Simulation summary

The (1 1 0) surface of Ta3MoCo2 (Fmm2) (t_film = 6.4 Å) was studied in EAM (force field), where its surface energy σ equals 2.26 J m-2.
The (0 0 1) surface of WMo2 (Fmmm) (t_film = 13.3 Å) was studied in WC, where its DOS near E_F (about ±0.2 eV) equals 0.757 states/eV per atom.
Within PBEsol, the (0 1 0) surface of TaNbO5 (P21/m) (t_film = 9.6 Å) is found to have an ionization potential (IP) of 6.19 eV.
Within PBE, the (110) surface of zinc-blende GaP (F-43m) (11.7 Å film) is found to have an ionization potential (IP) of 5.32 eV. Experimentally, it has an ionisation energy of 6.01 eV ((110) face).
Within AM05, TiNbAl6 (Cmmm) (remark: doubtful: it includes the strain energy of another functional's geometry) is found to have a mixing energy relative to NbAl3 and TiAl3 in the I4/mmm structure of 0.970 meV atom⁻¹.
Within r2SCAN, the neutral point defect Vac_In in InGaO3 (R-3) (40-atom simulation cell, with respect to the elemental phases) is found to have a formation energy of 8.69 eV.
Within SevenNet-l3i5 (machine-learned potential), the point defect O_N (site 4 of 4) in HfTi2N3 (P2/m) (1 out of 12) is found to have an energy of substitution of -1.26 eV.
Within LDA, the (1 0 0) surface of LiZrSiP (P4/nmm) (t_film = 7.1 Å) is found to have a surface energy σ of 2.10 J m-2.
Within r2SCAN, the (1 1 0) surface of PtSn4 (Ccce) (t_film = 8.4 Å) is found to have a DOS near E_F (about ±0.2 eV) of 0.440 states/eV per atom.
Al12As9SbP2 (Pm) was studied in PBE, where its mean atomic volume equals 23.5 Å3/atom.
Within PBEsol, ZnSiPAs (Cc) is found to have a formation energy of -0.24 eV atom⁻¹.
schiavinatoite (BNbO4) was studied in r2SCAN, where its formation energy equals -2.75 eV atom⁻¹.
In2GaSb3 (P3m1) was studied in AM05, where its elastic stiffness c44 equals 21.25 GPa.
Within LDA, CsK3Pb2O6 (Pm) (remark: doubtful: it includes the strain energy of another functional's geometry) is found to have a mixing energy relative to Cs2PbO3 and K2PbO3 in the Cmcm structure of -2.268 meV atom⁻¹.
A sheet of ZrSnS2Se2 (Pm) (3L) was studied in PET-OMAD-S+D3(BJ) (machine-learned potential), where its cleavage energy equals 0.62 J m-2.
Within PBE+D4, a neutral Li interstitial in Ga4Te3Se (P3m1) (under +2.25% of biaxial strain in the (0001) plane, 32-atom cell) is found to have a calculated HOMO-LUMO energy gap ΔE_HL of 0.000 eV.
Within PBE, the point defect N_O (site 1 of 3) in MgZnGeO4 (C2/m) (N doping level: 4.17%) is found to have a calculated max. energy gap near E_F of 1.614 eV and a calculated HOMO-LUMO energy gap ΔE_HL of 0.426 eV.
InGaPAs (P3m1) was studied in r2SCAN, where its mean atomic volume equals 24.2 Å3/atom.
Within PBEsol, the (11-20) surface of CaIn2 (P63/mmc) (t_film = 7.3 Å) is found to have a surface energy σ of 0.82 J m-2.
The neutral point defect Vac_Ga (site 1 of 2) in Ga2Al3P4As (Cm) (30-site supercell) was studied in r2SCAN (remark: doubtful: the moment doesn't fit the electron count, so bands are partly filled on this k-mesh), where its net spin magnetic moment per cell equals 2.821 μ_B and its maximum local spin moment equals 0.233 μ_B.
Within GLLB-SC, SnGeS2Se2 (C2) (remark: doubtful) is found to have a harmonic average of the effective mass of holes over crystal directions of 0.590 m_e.
The (111) surface of L12 MnNi3 (Pm-3m) (4.0 Å film) was studied in PBE, where its total magnetic moment per atom equals 1.39 Bohr magnetons per atom.
Within PBE, the (1 0 0) surface of Ruddlesden–Popper LiLaTiO4 (t_film = 3.8 Å) is found to have a surface energy σ of 0.62 J m-2.
Within HSE06@PBE, alpha-NaFeO2-type potassium bismuth disulfide is found to have a calculated band gap of 2.14 eV. Experimentally, it has a band gap of 1.55 eV (powder, diffuse reflectance).